First-principles data

compound, space group, case, experiment, theory, remark, result
Zr5TiO2, No. 47, -, -, r²SCAN, -, formation energy per atom -1.50 eV per atom
CoPdP(101) surface, No. 129, non-spin-polarized, -, r²SCAN, -, surface energy per unit area 1.51 J m-2
Rb2TlReO6, Fm-3m, -, -, r²SCAN, -, formation energy per atom -1.58 eV per atom
RbTlS, No. 129, -, -, HSE06, -, computed direct gap E_g^dir 1.53 eV
BiMnRuO6, No. 102, -, -, r²SCAN, -, formation energy per atom -1.35 eV per atom
GaCrIrO6, No. 102, -, -, r²SCAN, -, largest atomic magnetic moment 1.92 μB; net magnetization 0.00 T
LiSmO2, No. 123, -, -, the learned potential PET-OMat, -, MLIP energy of the lowest competing structure found relative to the crystal (both relaxed with the same MLIP) -150 meV per atom
CoAlBO4, I-4, "double counting: following, kelvin: 600", -, "PBEsol+DMFT at 600 K, paramagnetic", -, "paramagnetic DFT+DMFT gap 5.1 eV; max. long-lived local moment m_z (DMFT, PM phase) 2.9 μB; max. local √⟨m_z²⟩ (DMFT) 2.90 μB"
Cs2CaCoO4, I-4, -, -, r²SCAN+U, the magnetic order is undecided, largest atomic magnetic moment 3.02 μB; net magnetization 0.00 T; FM stabilisation energy against the most favourable competing order 0.0 meV per magnetic atom
SrTcO3, Pnma, -, -, PBE, -, computed VBM–CBM gap 0.75 eV
K2BeGe3, No. 44, -, -, r²SCAN+rVV10, -, magnetic moment per atom 0.00 Bohr magnetons per atom
S8O, No. 29, -, -, HSE06, -, computed VBM–CBM gap 3.03 eV
Y2Th6C, No. 139, -, -, r²SCAN+rVV10, -, shear modulus 18 GPa; elastic modulus 48 GPa
KVO3, No. 148, -, "KVO3 (orthorhombic, Pbcm): density 2.9 g/cm³ (directly measured)", r²SCAN+U, -, ρ 3.38 g/cm³
Fe3Cr8S16, No. 115, -, -, r²SCAN, -, formation energy per atom -0.93 eV per atom
SnPO3, No. 147, -, -, r²SCAN+rVV10, -, formation energy per atom -1.90 eV per atom
Cu2MgO4, No. 88, -, -, LDA, -, computed VBM–CBM gap 0.67 eV
LuMg2Cr3S8, No. 166, -, -, r²SCAN, -, magnetic moment per atom 0.00 Bohr magnetons per atom
PaUTiO6, P-1, -, -, r²SCAN, -, average potential for lithium uptake down to 0.05 V 0.27 V; Li storage capacity down to 0.05 V 510 mAh/g; volume change on Li uptake down to 0.05 V 77 %
CaB2Se4, No. 66, -, -, r²SCAN+rVV10, -, magnetic moment per atom 0.00 Bohr magnetons per atom
RaBaFeMoO6, No. 216, -, -, r²SCAN+U, -, largest atomic magnetic moment 3.53 μB; net magnetization 0.00 T; FM stabilisation energy against the most favourable competing order -7 meV per magnetic atom
BaAgF6, No. 2, -, -, r²SCAN+rVV10, -, mean atomic volume 14.0 Å3/atom
KSbSe2, No. 15, -, KSbSe2 (P-1): volume 30.48 Å³/atom (diffraction), optB86b-vdW, -, mean atomic volume 32.2 Å3/atom
MgAl2O4, No. 160, -, "MgAl2O4 (spinel, Fd-3m): shear modulus 108.3 GPa (298 K), Young's modulus 272 GPa (293 K)", r²SCAN, -, shear modulus 114 GPa; elastic modulus 287 GPa